Task: estimate the GGA-PBE result for wurtzite-stannite MnCu2GeS4.
Answer: lattice constant a 7.612 Å, lattice parameter b 6.516 Å, unit-cell parameter c 6.254 Å, density 4.099 g/cc, mean nearest-neighbor separation 2.297 Å and shortest Cu–neighbor distance in the first coordination shell 2.302 Å
Measurements on it find a = 7.616, b = 6.513, c = 6.23 Å (polycrystal, on the paper's own axes) and a density of 4.0999 g/cm³ (orthorhombic, X-ray density).

Q: What does PBE+D3(BJ) give for NbPt2S6 (space group C2/m)?
A: The lattice constant a is 12.29 Å, the lattice parameter b is 3.510 Å, the unit-cell parameter c is 8.062 Å, the density is 6.621 g/cc, the mean nearest-neighbor separation is 2.409 Å and the conventional-cell β is 103.1 degrees.

Q: What does GGA-PBE give for MnMgF4 (space group Cmmm, No. 65)?
A: The lattice constant a is 6.827 Å, the lattice parameter b is 6.848 Å, the unit-cell parameter c is 3.195 Å, the density is 3.451 g/cc and the mean nearest-neighbor separation is 2.039 Å.

Q: What does rVV10 give for GeSb2SeTe3 (space group R3m) (-1% biaxial strain in the (0001) plane)?
A: The lattice constant a is 4.246 Å, the unit-cell parameter c is 41.72 Å, the density is 5.948 g/cc, the mean nearest-neighbor separation is 2.962 Å, the shortest Sb–neighbor distance in the first coordination shell is 2.871 Å and the d_max from Sb to its first coordination shell is 3.223 Å.